DFT results

Calculations on the (001) surface of Li2Cu2TiS4 (space group I-42m) (16.8 Å film) with r2SCAN+rVV10 yield a surface energy of 0.56 J m-2.

Calculations on the (100) surface plane of tetragonal SrRuIrGa₂ (space group #119) (10.6 Å thick layer) with HSE03 (remark: doubtful: it includes the strain energy of another functional's geometry) yield a surface energy of 1.52 J m-2.

Calculations on orthorhombic SrMg₄Ga₂ (space group #65) with optB88-vdW yield a DOS within ~0.2 eV of E_F of 0.400 states/eV per atom.

With DFT-PBEsol, we obtain for monoclinic RbAg₂AuSe₂ (space group #12) a compression modulus of 14 GPa.

Calculations on a cobalt substitutional on iridium (CoIr) (site 2 of 2) in orthorhombic Mg₂Ir₃Zn₃ (space group #38) (1 out of 9) with vdW-DF2 yield a DOS within ~0.4 eV of E_F of 0.550 states/eV per atom, a spin polarization P close to the Fermi level of -17.47 %, a net magnetic moment of the simulation cell (spin only) of 1.114 μB and a largest local spin magnetic moment μ_spin of 1.123 μB.

Calculations on neutral hafnium on the cobalt site (HfCo) (site 4 of 4) in trigonal Mg₃HfCo₈ (space group #156) (36-atom host supercell, chemical potentials taken from the elemental phases) with DFT-PBEsol yield a defect formation energy of 1.09 eV.

Calculations on trigonal YCuS₂ (space group #156) with SevenNet-l3i5+D3(BJ) (machine-learned potential) yield a softest optical mode frequency at q = 0 (negative if unstable) of 90.95 cm-1.

Calculations on a phosphorus substitutional on tellurium (PTe) in tetradymite-type Bi₂Se₂Te (1 out of 7) with N12 yield a calculated widest gap in the density of states around E_F of 0.696 eV and a calculated energy of the lowest unoccupied state relative to the highest occupied state of 0.000 eV. Measurements on undoped Bi2Se2Te (alloy, R-3m) find a band gap of 0.25 eV (ARPES at 10-80 K).

Calculations on tetragonal Nb₈Se₃S (space group #107) with rVV10 yield a DOS within ~0.4 eV of E_F of 0.652 states/eV per atom, a shear modulus (VRH average) of 43.06 GPa, a Young's modulus E in the Hill approximation of 109.0 GPa, a formation energy referenced to the P4/nmm phases of Nb₂Se and Nb₂S of 2.020 meV per atom and a VRH Poisson's ratio of 0.266.

Calculations on the (10-10) surface of MgLaAg2 (space group P63/mmc) (8.3 Å film) with WC yield a DOS within ~0.2 eV of E_F of 0.808 states/eV per atom.

Calculations on rhombohedral Be₃ZnTeS₃ (space group #160) with DFT-PBEsol yield an electron band mass of 0.35 m0.

Calculations on orthorhombic SrAl₂S₄ (space group #66) with r2SCAN-L yield a calculated widest gap in the density of states around E_F of 4.199 eV and a calculated energy of the lowest unoccupied state relative to the highest occupied state of 4.199 eV.

With DFT (r2SCAN), we obtain for orthorhombic BaCa₂Au₂ (space group #36) a volume per atom of 31.7 Å^3/atom.

Calculations on an iodine substitutional on sulfur (IS) (site 2 of 6) in trigonal NbW₃S₆Te₂ (space group #156) (1 out of 18) with HSE06+D3(BJ) yield a substitution energy of 0.96 eV.

Calculations on the (11-20) surface plane of hexagonal CaBSi (space group #187) (8.8 Å thick layer) with HISS yield a calculated VBM–CBM gap of 0.00 eV.

With DFT (r2SCAN), we obtain for MnRu5Al10 (space group I4mm) (remark: doubtful: it includes the strain energy of another functional's geometry) a formation energy referenced to the P4/mmm phases of Mn₃Al₅ and Ru₃Al₅ of 2.467 meV per atom.